First-principles data

According to PET-MAD-S 1.6 (machine-learned potential), Ge1 Mg2 Pt1 Sr1 [I4mm] has a volume of 22.5 Å3/atom.
According to rev-vdW-DF2, a nanosheet of Ta1 Te8 V3 [R-3m] (2 layers) has a WF of 4.97 eV.
According to OFR2, a neutral Ag vacancy defect (9-fold site) in Ag4 Ge2 Sc3 [P31m] (27-atom cell) has a density of states within about 0.4 eV of the Fermi energy of 0.519 states/eV per atom.
According to HSE12s, C1 Nb1 Sn1 Ti1 [P-3m1] has a density of states within about 0.4 eV of the Fermi energy of 0.399 states/eV per atom.
At the GGA-PBEsol level, Ga substituting for Co in FeCoHfSi2 [I-4m2] (1 in 5) shows a density of states within about 0.4 eV of the Fermi energy of 0.621 states/eV per atom.
According to PET-OMAD-S (machine-learned potential), Y3Sb2Se [P-3m1] has a Voigt–Reuss–Hill shear modulus of 35.09 GPa, a modulus of elasticity (Hill average) of 89.54 GPa, a stiffness matrix element C11 of 111.2 GPa, a stiffness matrix element C12 of 35.03 GPa, a stiffness matrix element C13 of 53.45 GPa and a stiffness matrix element C33 of 92.55 GPa.
At the r²SCAN level, N at the C position (site 2 of 8) in C8 Si7 W1 [Pm] (1 in 16) shows a substitutional energy of -0.34 eV.
According to r²SCAN, Ir1 Ni5 Zn6 [Cmmm] has a volume of 11.9 Å3/atom.
According to GGA-PBEsol, Re at the Hf position in hafnon (HfSiO4) (1 in 8) (remark: doubtful: the result may have an error that comes from the set-up or the analysis) has an average bond length at the dopant site (8 nearest neighbors) of 2.183 Å.
At the r²SCAN level, a neutral Ta vacancy (site 2 of 2) in YScTa2O8 [P2] (24-atom cell) shows an average outward breathing displacement of the defect's nearest neighbours of 0.276 Å and a max. displacement of host atoms of 0.641 Å.
At the HSE06 level, a neutral Zn vacancy defect in K2 Te2 Zn1 [C2/c] (30-atom cell, from the pure elements) (remark: doubtful: it includes the strain energy of another functional's geometry) shows a formation enthalpy of 3.17 eV.
At the HSE06 level, a (11-20) thin film of Co2 Ni7 (about 8 Å thick ({211} on the underlying cubic axes), with Al for the outermost Ni) shows a density of states within about 0.2 eV of the Fermi energy of 0.245 states/eV per atom, a spin polarisation in the vicinity of the Fermi level of -14.34 % and a maximum spin magnetic moment on a single atom of 2.054 Bohr magnetons.
At the PET-OMat-S (machine-learned potential) level, LaNi2In [P63/mmc] shows a stiffness matrix element C44 of 25.71 GPa, a Poisson's ratio (Voigt–Reuss–Hill average) of 0.326, a polycrystalline longitudinal sound velocity of 3.704 km s⁻¹, a transverse acoustic velocity vT in polycrystalline form of 1.884 km s⁻¹ and a Debye temperature derived from elastic moduli of 231.3 K.
According to MACE-MPA-0 (machine-learned potential), Ag2 Al2 Co1 [R3m] has a stiffness matrix element C44 of 28.08 GPa, a Poisson's ratio (Voigt–Reuss–Hill average) of 0.341, a polycrystalline longitudinal sound velocity of 4.391 km s⁻¹, a transverse acoustic velocity vT in polycrystalline form of 2.158 km s⁻¹ and a Debye temperature derived from elastic moduli of 290.4 K.
According to optB86b-vdW, Cd at the Al position in Al2 In3 P5 [C2/m] (1 in 6) (remark: doubtful: it includes the strain energy of another functional's geometry) has a substitutional energy of 1.10 eV.
At the GGA-PBEsol level, Ag2 Mg1 S1 Si1 Te3 [Cm] shows a formation energy from the elements of -0.31 eV per atom.
According to r²SCAN, a neutral H interstitial in BaPtBiO6 [P312] (27-atom cell) has a density of states within about 0.4 eV of the Fermi energy of 0.556 states/eV per atom.
At the r²SCAN level, Ca at the Mg position in Mg1 Pd1 Rh1 Zn1 [F-43m] (1 in 8) (remark: doubtful) shows a substitutional energy of 0.93 eV.
At the LDA level, the (100) facet of Sc1 Sn1 Sr1 [P4/nmm] (7.2 Å film) shows a density of states within about 0.2 eV of the Fermi energy of 1.518 states/eV per atom.
At the r2SCAN+rVV10 level, a neutral Y vacancy defect (site 3 of 3) in S7 Y5 [C2/m] (36-atom cell) shows a density of states within about 0.4 eV of the Fermi energy of 0.003 states/eV per atom.
According to HSE06, N at the O position (site 1 of 2) in Co1 O6 Sc2 Sn1 [R3] (1 in 24) has a theoretical occupied-unoccupied gap of 2.670 eV, a total spin moment per cell of 13 Bohr magnetons and a maximum spin magnetic moment on a single atom of 3.011 Bohr magnetons.
At the r2SCAN+rVV10+SOC level, Al3 Nb2 Ru6 Ti1 [C2/m] shows a density of states within about 0.4 eV of the Fermi energy of 0.466 states/eV per atom.
At the r²SCAN level, Sr2Cu3Se2O2 [I4/mmm] shows a lattice parameter a of 3.970 Å and a lattice parameter c of 19.11 Å. In experiments on it, a = 3.971, c = 18.82 Å (powder neutron diffraction).
According to LDA, La2CoAg [P21/m] (remark: doubtful: it includes the strain energy of another functional's geometry) has a formation energy from the elements of -0.09 eV per atom.
At the r²SCAN level, a neutral Ta-on-W antisite in C4 Mo1 Ta2 W1 [P3m1] (32-atom cell, from the pure elements) shows a formation enthalpy of -0.07 eV.
According to r2SCAN+D3(BJ), Cl2 Ge1 Y2 [R-3m] has a CBM effective mass of 0.33 m_0.
At the r²SCAN level, Nb at the Mo position in Co12 Mo2 Ta1 W1 [P-6m2] (1 in 6) shows a lattice parameter a of 5.081 Å, a lattice parameter c of 8.183 Å, an average bond length at the dopant site (12 nearest neighbors) of 2.566 Å and a relative change in volume per atom of 0.294 %.
At the SOGGA level, the (010) facet of Rh2 W1 [Pnma] (4.3 Å film) shows a density of states within about 0.2 eV of the Fermi energy of 1.196 states/eV per atom.
At the LDA level, the (001) facet of P5 Y1 [P21/m] (15.5 Å film) shows a WF of 4.10 eV.
According to SG4, Pd1 Si2 Ti2 [C2/m] has a density of states within about 0.4 eV of the Fermi energy of 0.609 states/eV per atom.
According to GGA-PBEsol, Sr2 Zn3 [Cmce] has a density of states within about 0.2 eV of the Fermi energy of 0.631 states/eV per atom, a Voigt–Reuss–Hill shear modulus of 16.89 GPa, a modulus of elasticity (Hill average) of 43.83 GPa, a Poisson's ratio (Voigt–Reuss–Hill average) of 0.297, a polycrystalline longitudinal sound velocity of 3.444 km s⁻¹ and a transverse acoustic velocity vT in polycrystalline form of 1.850 km s⁻¹.
At the r²SCAN level, Ag3 Ba1 Te3 [R-3] shows a density of states within about 0.4 eV of the Fermi energy of 0.595 states/eV per atom.